AlN in F-43m, -2% uniaxial strain along [110]; GW (G0W0 from HSE06); computed smallest direct gap 6.449 eV [experimental value: AlN (F-43m): smallest direct gap = 5.93 eV (film, spectroscopic ellipsometry)]
CaInAlGe2 in No. 156, in the unit cell of SrInAlGe2; MGGAC; computed smallest direct gap 0.151 eV
Al5PAs2Sb2 in R3m; HISS; computed smallest direct gap 1.655 eV
TiGe2O6 in P-31m, on the lattice of ZrGe2O6; HSE; computed smallest direct gap 3.640 eV
Sc2InAlN4 in No. 6, -2% [010] uniaxial strain; r²SCAN; computed smallest direct gap 2.431 eV
LiAg3I4 in No. 121, +3% biaxial strain in (001), no Poisson relaxation; HISS+SOC; computed smallest direct gap 3.158 eV
Cd5STe4 in No. 119; GGA-PBEsol; computed smallest direct gap 0.557 eV
defect chalcopyrite CdAl2Se4 in No. 82, in the unit cell of MgAl2Se4; LDA; computed smallest direct gap 1.950 eV [experimental value: unstrained CdAl2Se4 (I-4): band gap = 3.08 eV (13 K, optical energy gap)]
perovskite LaYO3, +2.4% biaxial strain in (001), no Poisson relaxation; r²SCAN+D3(BJ)-ATM; computed smallest direct gap 4.938 eV
Sr2YAgSe4 in No. 10; HLE16; computed smallest direct gap 2.030 eV
Li2O in P42/mnm, -3.6% biaxial strain in the (110) plane; PBE0; computed smallest direct gap 5.743 eV
CdHgZn2Se4 in No. 156, P = 4 GPa; HSE; computed smallest direct gap 1.206 eV